First-principles data

LDA predicts that ordered ScAl₀.₂₅Ga₀.₇₅ (space group Cm, No. 8) has a volume of 18.5 A^3/atom. rVV10 gives ordered Ge₀.₅Sn₀.₅SSe (space group Cm, No. 8) a softest optical mode frequency at q = 0 (negative if unstable) of 66.89 cm^-1. r²SCAN gives SrSnO3 (space group Imma) a ΔEf of -2.48 eV per atom. r²SCAN predicts that AuMg₂N (space group R3̄m, No. 166) has a volume of 14.4 A^3/atom. r²SCAN gives CdPd2Cu (space group Fm-3m) a volume of 15.1 A^3/atom. r²SCAN predicts that CsIO3 (space group R3m) (remark: without LO-TO splitting) has a highest Γ-point phonon frequency of 768 cm^-1. rVV10 predicts that Al₅N₄ (space group R3̄m, No. 166) has a ΔEf of -1.02 eV per atom. GFN1-xTB (tight binding) predicts that ordered Sn₀.₅Ge₀.₂₅Si₀.₂₅ (space group P3m1, No. 156) (+1.5% biaxial (112̄0) strain at constant perpendicular cell length) has a strain energy per atom of 4.427 meV/atom and an avg. in-plane stress (+ = tension) of 1.705 GPa. PBE0 predicts that GaSr₂SbO₆ (space group I4/m, No. 87) has a calculated band-gap energy of 3.96 eV. In the lab, it shows a band gap of 3.52 eV (powder, 295 K, diffuse reflectance). r²SCAN predicts that OsB (space group P-6m2) has a resistivity–mean free path product in the basal plane of 8.638 10⁻¹⁶ Ω m² and a bulk resistivity × MFP, c direction of 16.09 10⁻¹⁶ Ω m². optB88-vdW gives Hf₄ScN₄ (space group I4/m, No. 87) a near-Fermi-level density of states (DOS, window half-width ≈ 0.2 eV) of 0.352 states/eV per atom. r²SCAN gives CaSWO₆ (space group P3, No. 143) a softest optical mode frequency at q = 0 (negative if unstable) of 114.9 cm^-1. revTPSS gives MoPtNi2 (space group Pmm2) a ΔEf of -0.08 eV per atom. PBEsol predicts that IrRbS₂ (space group R3̄m, No. 166) has a calculated band-gap energy of 1.10 eV. r²SCAN predicts that BeHg₂CdTe₄ (space group I4̄, No. 82) has a softest optical mode frequency at q = 0 (negative if unstable) of 25.97 cm^-1. HSE06 gives ordered Rb₀.₅Cs₀.₅ZnAs (space group P3̄m1, No. 164) a conduction-band effective mass of 0.10 m_e. r²SCAN predicts that CuHf₃ (space group P4/mmm, No. 123) has a near-Fermi-level density of states (DOS, window half-width ≈ 0.2 eV) of 0.773 states/eV per atom, an average band velocity magnitude at EF of 2.686 10⁵ m/s, a Drude ħω_p (rms average over x, y and z) of 2.900 eV, an ωp (basal plane) of 3.184 eV, a Drude ħω_p (c-axis component) of 2.228 eV and an orientationally averaged ρλ figure of merit of 21.03 10⁻¹⁶ Ω m². HSE06 predicts that CoTa₂ (space group I4/mcm, No. 140) (-3% biaxial (001) strain at constant perpendicular cell length) has a calculated band-gap energy of 0.00 eV. Experimentally, unstrained CoTa2 (C16, I4/mcm) has a band gap of 0 eV (a metal, no gap). PBEsol+DMFT gives Ba2TcH7 (space group Cm) a calculated band-gap energy of 1.57 eV. PBEsol gives Be3Zn3Se5Te (space group P3m1) a hole conductivity effective mass (directional harmonic mean) of 0.303 m_e, a modulus of rigidity (Hill average) of 34.06 GPa, a modulus of elasticity (Hill average) of 87.29 GPa, a C11 of 111.0 GPa and a C12 of 43.88 GPa. GW (G₀W₀@HSE06) gives ordered IrAsTe₀.₇₅Se₀.₂₅ (space group R3, No. 146) a calculated band-gap energy of 1.46 eV. AM05 predicts that CuAgSrGe₂ (space group I4̄m2, No. 119) (remark: doubtful: it includes the strain energy of another functional's geometry) has a ΔEf of -0.35 eV per atom. r²SCAN predicts that wolframite TaInO₄ (space group P2/c, No. 13) (+2.25% shear, axes [100] and [010]) has a mean nearest-neighbour distance of 1.959 Å, a minimum first-shell coordination distance d_min of In of 2.116 Å and a d_max from In to its first coordination shell of 2.264 Å. MACE-MPA-0 (machine-learned potential) gives Cs₂AsOF₅ (space group I4mm, No. 107) a softest optical mode frequency at q = 0 (negative if unstable) of 46.32 cm^-1.